Computed values

- ordered ScAl<sub>0.25</sub>Ga<sub>0.75</sub> (space group Cm), external pressure of 20 GPa: SG4 average DOS within approximately ±0.2 eV of the Fermi level 1.069 states/eV per atom
- Ti<sub>3</sub>Mg<sub>5</sub> (space group Pmmm), at the lattice parameters of Ti<sub>3</sub>In<sub>5</sub>: HSE06 hybrid DFT magnetization M 0.6 μB per atom
- platinum (space group R-3m): DFT (PBEsol) lowest Γ-point phonon frequency excluding acoustic modes (imaginary reported as negative) 21.59 cm⁻¹
- Nb<sub>6</sub>IrPt (space group Pm-3): HSE06 hybrid DFT longitudinal wave speed c<sub>L</sub> in a polycrystal 5.720 km/s, S-wave velocity of the polycrystalline material 3.050 km/s, Debye temperature from elastic wave velocities 394.9 K
- ZrAuCl<sub>6</sub> (space group P-1), -1% biaxial strain parallel to (010): HSE06+D3(BJ) volume 24 Å^3/atom
- ordered In<sub>0.5</sub>Al<sub>0.5</sub>P (space group P-4m2), +1% biaxial strain parallel to (110): HSE06 hybrid DFT calculated energy gap 2.2 eV; vs experiment: In0.5Al0.5P (zincblende random alloy, F-43m): smallest direct gap = 2.6 eV (film, low-temperature optical absorption)
- TiNiAl<sub>2</sub> (space group P4/mmm): r2SCAN meta-GGA cell length a 2.843 Å, unit-cell parameter c 6.845 Å, ρ 4.817 g/cm³, average nearest-neighbor distance 2.562 Å
- Ba<sub>2</sub>ZnTe<sub>2</sub>F<sub>2</sub> (space group P-4m2): DFT (PBEsol) volume 26 Å^3/atom